Task: estimate the Stillinger-Weber (force field) result for ZnHg5S6 (Pm).
Answer: shear modulus (Hill average) 22.80 GPa, Young's modulus (Hill average) 61.60 GPa, Poisson's ratio (Hill average) 0.351, longitudinal speed of sound in a polycrystal 3.710 km/s, transverse speed of sound in a polycrystal 1.777 km/s and elastic Debye temperature 205.8 K

Task: estimate the PET-OMat-S (machine-learned potential) result for TaTiN2 (P-6).
Answer: volume 11 Å³ per atom

Q: What does optB88-vdW give for Pb2SbAuTe5 (No. 156) (remark: doubtful: it includes the strain energy of another functional's geometry)?
A: The formation energy is -0.1 eV per atom.

Task: estimate the LDA result for CdMg4SeTe4 (No. 166).
Answer: volume 25 Å³ per atom

Q: What does r2SCAN+rVV10 give for ScBi2FeO6 (No. 146) (+2.25% shear, axes [11-20] and [0001]) (remark: not the ground state)?
A: The magnetic moment is 0.5 μB per atom.

Task: estimate the PBE result for Mn3Ir (P63/mmc).
Answer: density of states within about 0.2 eV of the Fermi level 1.103 states/eV per atom

Q: What does PBEsol give for Cs4Au6S5 (No. 157)?
A: The volume is 32 Å³ per atom.
Measurements on it find a volume of 32.04 Å³/atom (diffraction).

Task: estimate the PBE result for half-Heusler TiNiSn.
Answer: shear modulus (Hill average) 67.99 GPa, Young's modulus (Hill average) 172.6 GPa, elastic constant C11 220.4 GPa, elastic constant C12 76.88 GPa and elastic constant C44 65.59 GPa
In the lab, it shows a shear modulus of 67.5 GPa (half-Heusler, isotropic polycrystal, printed as c44, RUS) and a Young's modulus of 171.6 GPa (half-Heusler, polycrystal, hot-pressed, RUS).